1. tetragonal Sn2ZrTiSb2 (P4mm): PBEsol near-Fermi-level density of states (DOS, window half-width ≈ 0.2 eV) 0.479 states/eV per atom
2. Cu2SnTe3 (Imm2), -0.8% biaxial strain in the (001) plane: r2SCAN near-Fermi-level density of states (DOS, window half-width ≈ 0.2 eV) 0.090 states/eV per atom, strain energy per atom 0.738 meV atom⁻¹, mean in-plane normal stress in the tension-positive convention -0.521 GPa
3. orthorhombic NiZr2Sb (Amm2): LDA near-Fermi-level density of states (DOS, window half-width ≈ 0.2 eV) 1.012 states/eV per atom, average v_F 2.165 10⁵ m/s
4. orthorhombic FeNbW (Imma): PBEsol+SOC near-Fermi-level density of states (DOS, window half-width ≈ 0.2 eV) 1.106 states/eV per atom, maximum local spin moment 1.111 μ_B, maximum magnitude of the site-projected orbital moment 0.128 μ_B
5. tetragonal NiMgO2 (P4/mmm): PBEsol near-Fermi-level density of states (DOS, window half-width ≈ 0.2 eV) 0.420 states/eV per atom, average v_F 4.455 10⁵ m/s, maximum local spin moment 0.072 μ_B
6. monoclinic ZrSe3 (P2_1/m), -3% equibiaxial strain in (001): GFN1-xTB (tight binding) near-Fermi-level density of states (DOS, window half-width ≈ 0.2 eV) 0.147 states/eV per atom, strain energy per atom 13.24 meV atom⁻¹, mean in-plane normal stress in the tension-positive convention -3.308 GPa
7. cubic Ag3Cu (Pm-3m), fixed PdAg3 cell: PBEsol+SOC near-Fermi-level density of states (DOS, window half-width ≈ 0.2 eV) 0.272 states/eV per atom
8. tetragonal TiTaSi (I4/mmm): r2SCAN+rVV10 near-Fermi-level density of states (DOS, window half-width ≈ 0.2 eV) 0.545 states/eV per atom
9. tetragonal RuHfSc4 (P4/mmm): HSE06 near-Fermi-level density of states (DOS, window half-width ≈ 0.2 eV) 0.570 states/eV per atom, G_Hill 49.14 GPa, VRH-averaged elastic modulus E 122.4 GPa, C11 187.4 GPa, C12 21.21 GPa, C13 51.71 GPa
10. fluorite-type Sn2Pt, -2.4% equibiaxial strain in (110): HSE06 near-Fermi-level density of states (DOS, window half-width ≈ 0.2 eV) 0.272 states/eV per atom, average v_F 10.05 10⁵ m/s, strain energy per atom 11.46 meV atom⁻¹, mean in-plane normal stress in the tension-positive convention -3.674 GPa
11. tetragonal Bi2LiLa (P4/nmm): PBEsol (remark: doubtful) near-Fermi-level density of states (DOS, window half-width ≈ 0.2 eV) 0.313 states/eV per atom
12. Zr2TaSi2 (P4/mbm): HSE12 near-Fermi-level density of states (DOS, window half-width ≈ 0.2 eV) 0.265 states/eV per atom
13. monoclinic V2Nb2CN3 (P2/m): PBEsol near-Fermi-level density of states (DOS, window half-width ≈ 0.2 eV) 0.445 states/eV per atom, G_Hill 190.4 GPa, VRH-averaged elastic modulus E 479.4 GPa, ν_VRH 0.259, longitudinal sound speed in the polycrystalline material 8.895 km s⁻¹, polycrystalline transverse sound velocity 5.072 km s⁻¹
14. monoclinic VHfCa2N4 (P2/m), fixed Ca2HfTaN4 cell: r2SCAN+rVV10 (remark: doubtful: the cells may be in different spin or electronic states, so their differences needn't come from the stated change) near-Fermi-level density of states (DOS, window half-width ≈ 0.2 eV) 0.157 states/eV per atom
15. hexagonal MoTiSe4 (P-6m2): rVV10 near-Fermi-level density of states (DOS, window half-width ≈ 0.2 eV) 0.312 states/eV per atom
16. tetragonal Pd3NbMg2 (P4/mmm): optB86b-vdW near-Fermi-level density of states (DOS, window half-width ≈ 0.2 eV) 0.413 states/eV per atom, G_Hill 58.47 GPa, VRH-averaged elastic modulus E 152.3 GPa, C11 219.5 GPa, C12 67.93 GPa, C13 107.3 GPa
17. tetragonal Co2CaSiSb (I4mm), -1.2% equibiaxial strain in (001): r2SCAN near-Fermi-level density of states (DOS, window half-width ≈ 0.2 eV) 0.464 states/eV per atom, strain energy per atom 2.434 meV atom⁻¹, mean in-plane normal stress in the tension-positive convention -2.155 GPa
18. rhombohedral In4BAs4Sb (R3m): OFR2 near-Fermi-level density of states (DOS, window half-width ≈ 0.2 eV) 0.073 states/eV per atom
19. hexagonal AlTaTiC (P6_3mc): r2SCAN near-Fermi-level density of states (DOS, window half-width ≈ 0.2 eV) 0.340 states/eV per atom
20. tetragonal Al2PtNb (P4/mmm), +1.5% strain along [001], no Poisson relaxation: PBEsol near-Fermi-level density of states (DOS, window half-width ≈ 0.2 eV) 0.467 states/eV per atom, average v_F 4.216 10⁵ m/s, strain energy per atom 2.111 meV atom⁻¹, σ (uniaxial, tension positive) 2.666 GPa
21. tetragonal RuSrO3 (I4/mcm), uniaxial strain ε = +2% along [001]: r2SCAN near-Fermi-level density of states (DOS, window half-width ≈ 0.2 eV) 0.260 states/eV per atom, spin polarisation near the Fermi level -83.58 %, maximum local spin moment 1.255 μ_B, strain energy per atom 3.651 meV atom⁻¹, σ (uniaxial, tension positive) 4.644 GPa [experiment: unstrained RuSrO3 (Pnma): ordered moment 1.4 μB (for Ru, neutron powder diffraction)]
22. 3R-NbS2 (R3m): HSE06+D3(BJ) near-Fermi-level density of states (DOS, window half-width ≈ 0.2 eV) 0.690 states/eV per atom, average v_F 3.043 10⁵ m/s
23. tetragonal CuVTi2 (P4_2/mmc), fixed Ti2VAu cell: PBEsol near-Fermi-level density of states (DOS, window half-width ≈ 0.2 eV) 0.980 states/eV per atom
24. tetragonal Rh4Cr (I4/m), +1% strain along [100], no Poisson relaxation: r2SCAN near-Fermi-level density of states (DOS, window half-width ≈ 0.2 eV) 0.970 states/eV per atom, spin polarisation near the Fermi level 23.85 %, maximum local spin moment 2.897 μ_B, strain energy per atom 1.669 meV atom⁻¹, σ (uniaxial, tension positive) 3.787 GPa